DFT results

1. ZrTiGe2Si2 (#5): GGA-PBEsol lattice parameter a 5.020 angstrom, length of lattice vector b 8.565 angstrom, c-axis length 5.080 angstrom, theoretical density 5.951 g/cm³, nearest-neighbor distance averaged over all atoms 2.629 angstrom, angle β between the conventional lattice vectors a and c 119.5 deg
2. B2 AlPd (Pm-3m): GGA-PBEsol lattice parameter a 3.043 angstrom, theoretical density 7.864 g/cm³, nearest-neighbor distance averaged over all atoms 2.635 angstrom, closest atom–atom distance 2.635 angstrom; vs experiment: a = 3.049 Å (CsCl type, phase stable above 1128 K), density = 7.812 g/cm³ (cubic, phase stable above 1128 K, X-ray)
3. LiRh2As (#225), Ag atom occupying a Rh lattice site (AgRh), 1 in 16: GGA-PBEsol lattice parameter a 5.880 angstrom, average distance from the dopant site to its 8 nearest neighbors 2.576 angstrom, volumetric strain based on volume per atom 1.504 %
4. InGaO3 (#148), Zn atom occupying a Ga lattice site (ZnGa), 1 in 8: GGA-PBE lattice parameter a 5.318 angstrom, c-axis length 14.31 angstrom, average distance from the dopant site to its 6 nearest neighbors 2.110 angstrom, volumetric strain based on volume per atom 0.516 %
5. HfWN2 (P-6m2): GGA-PBE lattice parameter a 2.965 angstrom, c-axis length 5.754 angstrom
6. HfZr3O8 (#111), Y atom occupying a Zr lattice site (YZr) (site 1 of 2), 1 in 6: GGA-PBE lattice parameter a 5.167 angstrom, c-axis length 5.246 angstrom, average distance from the dopant site to its 4 nearest neighbors 2.270 angstrom, volumetric strain based on volume per atom 1.906 %
7. thortveitite-type Cd2As2O7: GGA-PBEsol lattice parameter a 6.983 angstrom, length of lattice vector b 9.098 angstrom, c-axis length 4.906 angstrom, theoretical density 5.293 g/cm³, nearest-neighbor distance averaged over all atoms 1.800 angstrom, angle β between the conventional lattice vectors a and c 101.6 deg; vs experiment: a = 6.945, b = 9.037, c = 4.853 Å (X-ray diffraction, on the paper's own axes)
8. LiSn (#10): GGA-PBE lattice parameter a 5.141 angstrom, length of lattice vector b 3.240 angstrom, c-axis length 7.775 angstrom, theoretical density 5.015 g/cm³, nearest-neighbor distance averaged over all atoms 2.996 angstrom, angle β between the conventional lattice vectors a and c 105.5 deg; vs experiment: a = 5.17, b = 3.18, c = 7.74 Å (X-ray diffraction, on the paper's own axes)
9. KSn2Cl5 (#140): r²SCAN lattice parameter a 8.030 angstrom, c-axis length 14.05 angstrom, theoretical density 3.327 g/cm³, nearest-neighbor distance averaged over all atoms 2.727 angstrom, average distance d_avg from K to the 10 nearest atoms 3.415 angstrom
10. FeNiB2 (Amm2), Ga substituting for Fe, 1 in 6: GGA-PBE lattice parameter a 2.993 angstrom, length of lattice vector b 2.977 angstrom, c-axis length 7.365 angstrom, average distance from the dopant site to its 7 nearest neighbors 2.306 angstrom, volumetric strain based on volume per atom 2.486 %
11. Ta5NbC6 (#47): GGA-PBE lattice parameter a 3.162 angstrom, length of lattice vector b 4.483 angstrom, c-axis length 9.509 angstrom
12. ZrAs2 (Pnma): GGA-PBEsol lattice parameter a 6.760 angstrom, length of lattice vector b 3.663 angstrom, c-axis length 9.009 angstrom, theoretical density 7.177 g/cm³, nearest-neighbor distance averaged over all atoms 2.708 angstrom, closest atom–atom distance 2.576 angstrom; vs experiment: a = 6.801, b = 3.689, c = 9.027 Å (diffraction, on the paper's own axes)
13. InAl4Sb5 (#44), Ge atom occupying an Al lattice site (GeAl) (site 1 of 2), 25% Ge: GGA-PBE lattice parameter a 4.476 angstrom, length of lattice vector b 22.56 angstrom, c-axis length 6.351 angstrom, average distance from the dopant site to its 4 nearest neighbors 2.774 angstrom, volumetric strain based on volume per atom 2.215 %
14. face-centered cubic Ti: GGA-PBEsol lattice parameter a 4.056 angstrom, theoretical density 4.765 g/cm³, nearest-neighbor distance averaged over all atoms 2.868 angstrom, closest atom–atom distance 2.868 angstrom; vs experiment: Ti (fcc, Fm-3m): a = 4.116 Å (film, nanostructure, nanocrystalline, ECR plasma sputtered on NaCl, X-ray and electron diffraction); Ti (α, hexagonal, P63/mmc): density = 4.5 g/cm³
15. Al3B2P5 (#8), C atom occupying a P lattice site (CP) (next to 1 Al and 3 B), 1 in 15: GGA-PBE lattice parameter a 6.125 angstrom, length of lattice vector b 18.39 angstrom, c-axis length 3.493 angstrom, average distance from the dopant site to its 4 nearest neighbors 1.805 angstrom, volumetric strain based on volume per atom -3.888 %
16. rhombohedral alite (Ca3SiO5), As atom occupying an O lattice site (AsO) (site 1 of 9), 1 in 15: GGA-PBEsol lattice parameter a 7.214 angstrom, c-axis length 25.97 angstrom, average distance from the dopant site to its nearest neighbor 2.221 angstrom, volumetric strain based on volume per atom 7.280 %
17. TiAl3C3 (P63/mmc): GGA-PBE lattice parameter a 3.310 angstrom, c-axis length 16.34 angstrom
18. In2GaAlN4 (#82): r²SCAN lattice parameter a 4.744 angstrom, c-axis length 9.276 angstrom
19. Y2CoGa8 (Cmmm), Al substituting for Ga (site 3 of 3), 1 in 24: LDA lattice parameter a 5.831 angstrom, length of lattice vector b 5.846 angstrom, c-axis length 10.83 angstrom, average distance from the dopant site to its 12 nearest neighbors 2.918 angstrom, volumetric strain based on volume per atom 0.042 %
20. SrCa4S5 (#166): GGA-PBEsol lattice parameter a 4.035 angstrom, c-axis length 49.44 angstrom, theoretical density 2.917 g/cm³, nearest-neighbor distance averaged over all atoms 2.843 angstrom, closest atom–atom distance 2.831 angstrom
21. HfZr2S2Se2Te2 (#5), Sb atom occupying a Zr lattice site (SbZr) (site 1 of 2), 1 in 6: r2SCAN+D3(BJ) lattice parameter a 6.617 angstrom, length of lattice vector b 11.58 angstrom, c-axis length 6.334 angstrom, average distance from the dopant site to its 6 nearest neighbors 2.815 angstrom, volumetric strain based on volume per atom -0.634 %
22. SrSbBr (Fdd2): GGA-PBEsol lattice parameter a 4.930 angstrom, length of lattice vector b 10.21 angstrom, c-axis length 15.94 angstrom, theoretical density 4.789 g/cm³, nearest-neighbor distance averaged over all atoms 3.029 angstrom, closest atom–atom distance 2.889 angstrom
23. chalcopyrite-type ZnSnSb2, Ge atom occupying a Sb lattice site (GeSb), 1 in 16: r²SCAN (remark: doubtful: the k-mesh, or the interpolation on it, may be too coarse) lattice parameter a 6.321 angstrom, c-axis length 12.47 angstrom
24. Pb2ZrTiO6 (#99): GGA-PBEsol lattice parameter a 3.994 angstrom, c-axis length 8.411 angstrom